{"compound": "SrSi2", "space_group": "No. 164", "observed": "SrSi2 (I41/amd): formation enthalpy -120.9 kJ/mol (298 K, Knudsen effusion mass spectrometry and weight loss)", "method": "r²SCAN", "E_f [eV per atom]": -0.42}
{"compound": "CdAl4P4Se", "space_group": "No. 160", "method": "r²SCANh", "magnetization M [μB/atom]": 0.00}
{"compound": "FeOBr", "space_group": "No. 59", "method": "r²SCAN+U", "mass per unit volume [g/cm³]": 4.47, "energy relative to competing phases [meV per atom]": 11}
{"compound": "delafossite AgAlO2", "space_group": "No. 166", "method": "r²SCAN", "mass per unit volume [g/cm³]": 6.29, "energy relative to competing phases [meV per atom]": -59, "cohesive energy per atom [eV per atom]": 5.22}
{"compound": "In3TaO7", "space_group": "No. 2", "method": "HSE06", "E_f [eV per atom]": -1.97}
{"compound": "zinc blende ZnS", "space_group": "No. 216", "observed": "longitudinal speed of sound 5.31 km/s (sphalerite), transverse speed of sound 2.56 km/s (sphalerite, mean value for mineral), Debye temperature 315 K (cubic, 300 K)", "method": "r²SCAN, from the elastic constants", "longitudinal elastic wave velocity of the polycrystalline aggregate [km/s]": 5.55, "v_t (polycrystal) [km/s]": 2.96, "Debye temperature θ_D calculated from elastic constants [K]": 361}
{"compound": "Fe4CoSi", "space_group": "P4/mmm", "system": "(110) surface", "method": "r²SCAN", "work function φ [eV]": 4.80}
{"compound": "NbPS", "space_group": "No. 71", "observed": "superconducting temperature 12.5 K (orthorhombic, high-pressure phase)", "method": "isotropic Eliashberg theory in r²SCAN", "T_c obtained from the isotropic Eliashberg equations with the r²SCAN functional [K]": 3.5}
{"compound": "NaNdFeWO6", "space_group": "No. 4", "method": "r²SCAN+U", "shear modulus μ [GPa]": 54, "Young's modulus [GPa]": 142}
{"compound": "MgZnS2", "space_group": "No. 33", "method": "an optimally tuned hybrid (PBE-based, with a spin-orbit correction)", "computed E_g^dir − E_g (optimally tuned hybrid) [eV]": 0.00}
{"compound": "Ga2SiS", "space_group": "No. 122", "method": "r²SCAN+rVV10", "magnetization M [μB/atom]": 0.00}
{"compound": "YPd7As2 (118)", "space_group": "No. 139", "method": "r²SCAN", "surface energy per unit area [J/m^2]": 1.17}
{"compound": "KCuTe", "space_group": "P63/mmc", "system": "(10-10) surface", "method": "r²SCAN", "surface energy per unit area [J/m^2]": 0.39}
{"compound": "LaMg5Ir2", "space_group": "No. 71", "method": "Meep, on r²SCAN", "dense-line contrast of the mask [%]": 94.1, "mask's best-focus shift between two pitches [nm]": 13.4}
{"compound": "NaNdBr4", "space_group": "P-1", "system": "(010) surface", "method": "r²SCAN", "surface energy per unit area [J/m^2]": 0.15}
{"compound": "HgZn2S3", "space_group": "No. 43", "method": "r²SCANh", "computed minimum vertical gap between the valence and conduction bands [eV]": 2.08, "computed band gap including spin-orbit coupling [eV]": 2.06, "mass per unit volume [g/cm³]": 5.52, "energy relative to competing phases [meV per atom]": 19}
{"compound": "Lu2Zr2O7", "space_group": "No. 12", "method": "r²SCAN", "electronic part of the relative permittivity at the r²SCAN level": 3.60}
{"compound": "LiMn2Al8", "space_group": "No. 14", "system": "gap: HSE06, wavelength: 248, period: 100, width: 30, height: 150", "method": "r²SCAN, with independent particles", "film RI at 248 nm": 1.16, "k (film, λ = 248 nm)": 3.06}
{"compound": "Ta5W2", "space_group": "No. 166", "method": "Eliashberg theory (on r²SCAN's linear response, with PBEsol's spin-orbit correction)", "clean-limit coherence length (r2SCAN, with any SOC correction) [nm]": 219, "twice the first moment of the Eliashberg function α²F(ω) [meV²]": 153.2, "logarithmic moment ω_log of the Eliashberg spectral function at the r2SCAN level, after any spin-orbit correction [meV]": 14.5}
{"compound": "TaMo4 (116)", "space_group": "No. 139", "method": "r²SCAN", "work function φ [eV]": 3.87}
{"compound": "Cd3BeSe4", "space_group": "No. 215", "method": "r²SCAN+rVV10", "atomic volume [Å^3/atom]": 25.1}
{"compound": "scheelite NaReO4 (101)", "method": "r²SCAN", "surface energy per unit area [J/m^2]": 0.23}
{"compound": "CaNi4Cu8", "space_group": "No. 139", "method": "r²SCAN", "magnetization M [μB/atom]": 0.00}
{"compound": "GeSi2S6", "space_group": "No. 15", "method": "r²SCAN+rVV10", "mass per unit volume [g/cm³]": 2.67, "energy relative to competing phases [meV per atom]": 52, "cohesive energy per atom [eV per atom]": 4.16}
{"compound": "MgCoPt6O12", "space_group": "No. 47", "method": "PBEsol+DMFT at 600 K with no U on the anions, paramagnetic, at long wavelengths", "DMFT refractive index n in the long-wavelength limit": 3.616}
{"compound": "BaY2(SeO3)4", "space_group": "P-1", "system": "gap: HSE06, wavelength: 589, thickness: 500", "method": "r²SCAN with independent particles and HSE06's gap, at long wavelengths", "static refractive index in the independent-particle approximation": 1.756, "zero-frequency birefringence at the independent-particle level": 0.102}
{"compound": "Zr2Co2Pb", "space_group": "No. 127", "method": "r²SCAN", "majority-minus-minority spin polarisation of the current [%]": 0.00, "minimum directional plasma frequency [eV]": 1.77, "largest principal plasma frequency [eV]": 3.84, "ρ × λ [10⁻¹⁶ Ω m²]": 32.1, "minimum ρλ over the transport axes [10⁻¹⁶ Ω m²]": 16.2, "highest ρλ among the transport axes [10⁻¹⁶ Ω m²]": 63.2}
{"compound": "Hf2Nb2C3", "space_group": "No. 12", "method": "r²SCAN", "intrinsic resistivity at 300 K [micro-ohm cm]": 20.9}
{"compound": "Cu3AsSeS3 (021)", "space_group": "No. 8", "method": "r²SCAN", "surface energy per unit area [J/m^2]": 0.33}
{"compound": "MgHgTe2", "space_group": "No. 160", "system": "temperature: 900, carriers: electrons, doping: 19", "method": "r²SCAN", "μ_e (AMSET, 900 K, second-best axis) [cm2/V·s]": 185, "POP share of the total electron scattering rate at 900 K (pure crystal) [%]": 96, "polar optical phonon scattering rate of electrons in the pure crystal at 900 K [per ps]": 106.8, "AMSET carrier mobility at an n-type doping level of 10¹⁹ cm⁻³ and T = 900 K [cm2/V·s]": 110, "electrical conductivity σ calculated with AMSET for 10¹⁹ cm⁻³ electron doping at 900 K [S/cm]": 178, "n-type PF_max at 900 K (AMSET, best axis) [μW/(cm K²)]": 4.4}
{"compound": "Cs2Ti5O11", "space_group": "C2/m", "method": "r²SCANh", "computed minimum vertical gap between the valence and conduction bands [eV]": 4.24, "computed band gap including spin-orbit coupling [eV]": 4.23, "mass per unit volume [g/cm³]": 4.23, "energy relative to competing phases [meV per atom]": -3}
{"compound": "Ta3SiC2", "space_group": "No. 194", "method": "r²SCAN", "E_f [eV per atom]": -0.57}